First-principles data

When MgAl2S4 (Pnma) is measured, the band gap is 4.33 eV (single crystal, 13 K, optical absorption). When MgAl2S4 in R-3m is calculated with HSE06, the computed least direct gap is 3.17 eV.
We ran r²SCAN+rVV10 on osarsite (OsAsS) and found that its computed least direct gap is 1.56 eV.
We ran HSE06 on CdAlSbSe in Pmn21 and found that its computed least direct gap is 1.48 eV.
We ran HSE06 on Mg2Zn3SeS4 in I-4m2 and found that its computed least direct gap is 3.47 eV, its computed band gap with spin-orbit coupling is 3.40 eV, its density is 3.46 g/cm³ and its energy above competing phases is 37 meV/atom.
When trilayer nickelate La438 is calculated with r²SCAN+U, the computed least direct gap is 1.20 eV and the computed band gap with spin-orbit coupling is 0.96 eV.
When DySbO4 in P-1 is calculated with HSE06 (remark: 4f levels left out), the computed least direct gap is 4.35 eV and the computed band gap with spin-orbit coupling is 4.26 eV.
When InSiSe3 in P-31m is calculated with HSE06, the computed least direct gap is 2.11 eV.
In the lab, SrBi4Ti4O15 (Cmc21) shows a density of 7.4456 g/cm³ (orthorhombic, four-layer bismuth layer structure, ceramic, X-ray density, X-ray diffraction). When SrBi4Ti4O15 in Cmc21 is calculated with HSE06, the computed least direct gap is 4.20 eV, the computed band gap with spin-orbit coupling is 3.71 eV, the density is 7.32 g/cm³ and the energy above competing phases is 5 meV/atom.
Experiment gives MgSc2Se4 (Fd-3m) a band gap of 2.3 eV (powder, optical absorption). When spinel magnesium scandium selenide is calculated with HSE06, the computed least direct gap is 2.03 eV.
When rubidium tin oxide (Rb2Sn3O7) in Pnma is calculated with HSE06, the computed least direct gap is 3.41 eV.
We ran HSE06 on glaserite tripotassium sodium disulfate and found that its computed least direct gap is 7.73 eV.
We ran HSE06 on Ge5As2Te8 in P-3m1 and found that its computed least direct gap is 0.36 eV.
We ran HSE06 on Be2SeS in P-4m2 and found that its computed least direct gap is 3.61 eV, its density is 3.43 g/cm³ and its energy above competing phases is 16 meV/atom.
When CdAlSbS in Pca21 is calculated with HSE06, the computed least direct gap is 1.86 eV.
In the lab, Ca3GeO (Imma) shows an optical gap of 0.8 eV (from a Tauc plot for a direct gap, at room temperature, by diffuse reflectance, on a pressed powder). When Ca3GeO in Pnma is calculated with HSE06, the computed least direct gap is 0.68 eV.
When bismuth scandate in R3c is calculated with HSE06, the computed least direct gap is 4.36 eV and the computed band gap with spin-orbit coupling is 3.83 eV.